compound & space group & case & method & calculated band gap [eV] & experiment \\
\hline
c-boron nitride (110) & - & 15.3-Å-thick slab & non-SCC DFTB+LJ (tight binding) & 3.68 & bulk BN (cubic, F-43m): band gap 6.4 eV \\
monoclinic ordered WS1.5Se0.5 & #6 & two-dimensional (2D) nanosheet, 1-layer & HSE06@PBE & 2.30 & - \\
wurtzite ZnO & P63mc & (10-10) surface, 14.2 Å film & DFT-LDA & 0.81 & bulk ZnO (P63mc): band gap 3.37 eV (powder, 10 K, photoluminescence) \\
Mo6AlPt & Pm-3 & - & DFT-LDA & 0.00 & - \\
trigonal Al2 In1 P3 (11-20) & #156 & 4.0-Å-thick slab & PBE0@PBE & 3.64 & - \\
orthorhombic P4 Sr3 (010) & #43 & 12.9-Å-thick slab & HSE06 hybrid DFT & 1.58 & - \\
monoclinic Mo3 Ti2 (100) & #12 & 19.0-Å-thick slab & DFT-LDA & 0.00 & - \\
orthorhombic Li2 O2 Pd1 (010) & #71 & 3.8-Å-thick slab & HSE06@PBE & 3.18 & - \\
Al2 Ga1 P3 & - & (010)-oriented film, approx. thickness: 12 Å, orientation: {110} (parent cubic basis), substitution: Sb for outermost P & HSE06@PBE & 0.67 & - \\
InBi & F-43m & (110) surface, 4.8 Å film & DFT (PBE) & 0.73 & - \\
corundum-type vanadium sesquioxide (0001) & #167 & 4.8-Å-thick slab & AM05 & 0.00 & bulk V2O3 (monoclinic, antiferromagnetic insulator, C2/c): band gap 0.75 eV (single crystal, optical conductivity) \\
BaPbN2C2S2Cl2 & Pm & - & LAK & 3.42 & - \\